Computed values

| Formula | Symmetry | Case | Method | Remark | Result | lab value |
|---|---|---|---|---|---|---|
| Be$_4$Hg$_3$S$_6$Se | R3m, no. 160 | - | DFT (r2SCAN) | - | density 5.569 g/cm³; mean distance to the nearest neighbour 2.205 Å; lattice constant a 3.740 Å; lattice constant c 67.14 Å; mean distance from the Be site to its 4 nearest neighbours 2.210 Å | - |
| Mn$_5$Ir | Amm2, no. 38 | - | SevenNet-0 (machine-learned potential) | doubtful: it relaxed to a cell whose proportions differ from the given one's by over 8% | lowest optical phonon at the zone centre (negative if imaginary) 54.08 cm⁻¹ | - |
| Ga4Al3NAs6 | R3m | - | DFT (PBEsol) | - | volume 21.0 Å³ per atom | - |
| Cr$_2$Fe | P-3m1, no. 164 | - | DFT (PBEsol) | - | theoretical band gap 0.00 eV | - |
| C$_{10}$H$_7$N$_3$ | P-1, no. 2 | +2.4% biaxial strain in the (010) plane, other dimensions held | r2SCAN+D3(BJ) | - | mean distance to the nearest neighbour 1.149 Å; shortest distance from H to its first shell of neighbours 1.013 Å; longest distance from H to its first shell of neighbours 1.083 Å | - |
| Ba$_2$Nb$_5$O$_9$ | P4/mmm, no. 123 | +1% biaxial strain in the (001) plane | hybrid DFT (HSE06) | - | volume 13.4 Å³ per atom | unstrained Ba2Nb5O9 (P4/mmm): volume 13.29 Å³/atom (diffraction) |
| Fr2HfF6 | P-3m1 | - | hybrid DFT (HSE06) | - | volume 21.4 Å³ per atom | - |
| LiSb$_3$O$_4$Br$_2$ | Amm2, no. 38 | -2% biaxial strain in the (100) plane | DD-RSH-CAM | - | theoretical smallest direct gap 3.946 eV | - |
| In$_2$STe$_2$ | Imm2, no. 44 | - | mBEEF | - | volume 35.5 Å³ per atom | - |
| LiYbAg$_2$Sb$_2$ | P-3m1, no. 164 | -3% biaxial strain in the (0001) plane | DFT (r2SCAN) | - | strain normal to the (0001) plane 2.921 % | - |
| Tl$_2$LiAlH$_6$ | Fm-3m, no. 225 | - | DFT (LDA) | without LO-TO splitting | highest zone-center phonon 1476 cm⁻¹ | - |
| WIr$_2$Co | I4/mmm, no. 139 | - | hybrid DFT (HSE06) | - | lowest optical phonon at the zone centre (negative if imaginary) 94.11 cm⁻¹ | - |
| MnPb4 | Fmmm | +2% biaxial strain in the (001) plane | DFT (r2SCAN) | not the ground state | lattice constant a 6.844 Å; lattice constant b 6.862 Å; lattice constant c 13.09 Å; density 9.552 g/cm³; mean distance to the nearest neighbour 2.956 Å; shortest distance from Pb to its first shell of neighbours 2.956 Å | - |
| Y$_2$Zn$_{17}$ | R-3m, no. 166 | - | revTPSS | - | reflectance at 589 nm 62.63 %; refractive index at 589 nm 4.268; extinction coefficient at 589 nm 4.235; refractive index at 193 nm 0.426; extinction coefficient at 193 nm 2.082 | - |
| CAtN | R3m, no. 160 | - | rVV10 | - | shear modulus (Hill average) 11.18 GPa; Young's modulus (Hill average) 28.18 GPa; elastic constant C11 15.11 GPa; elastic constant C12 5.66 GPa; elastic constant C13 2.03 GPa | - |
| Si$_7$C$_3$ | Cm, no. 8 | - | PET-OMAD-S (machine-learned potential) | - | volume 13.7 Å³ per atom | - |
| Zr3Cr2C2N3 | I4mm | - | r2SCAN+SOC | - | density of states within about 0.2 eV of the Fermi level 0.253 states/eV per atom; largest spin moment on one atom 3.075 μB; largest orbital moment on one atom, in size 0.027 μB | - |
| PbMn$_2$Cl$_6$ | P-31m, no. 162 | +2% uniaxial strain along [0001] | DFT (r2SCAN) | - | magnetic moment 1.11 μB per atom | - |
| CsVAs$_2$O$_7$ | C2, no. 5 | +4.5% biaxial strain in the (010) plane | PET-OMat-S (machine-learned potential) | - | energy relative to the unstrained cell 12.60 meV/atom; mean in-plane stress, positive in tension 2.186 GPa | - |
| MgZr$_4$N$_5$ | Immm, no. 71 | +1.5% biaxial strain in the (001) plane | PET-OMAD-S (machine-learned potential) | - | energy relative to the unstrained cell 7.803 meV/atom; mean in-plane stress, positive in tension 6.849 GPa | - |
| CdHg2Te3 | Cmc21 | - | DFT (PBEsol) | - | theoretical band gap 0.00 eV | - |
| ordered In$_{0.5}$Al$_{0.5}$Te | Pnma, no. 62 | - | DFT (PBEsol) | - | lowest optical phonon at the zone centre (negative if imaginary) 19.91 cm⁻¹; reflectance at 589 nm 50.27 %; refractive index at 589 nm 3.453; extinction coefficient at 589 nm 2.819; refractive index at 193 nm 1.004; extinction coefficient at 193 nm 2.353 | - |
| tetragonal URh₂Si₂ | No. 139 | under biaxial strain of +1.2% in the (110) plane | DFT (r2SCAN) | - | density of states within about 0.4 eV of the Fermi level 0.516 states/eV per atom; largest spin moment on one atom 2.304 μB | unstrained URh2Si2 (ThCr2Si2 type, I4/mmm): ordered moment 2 μB (for U) |
| Sr$_2$Cu$_2$O$_5$ | Pbam, no. 55 | +2.4% uniaxial strain along [100] | HSEsol | doubtful | theoretical smallest direct gap 0.795 eV | - |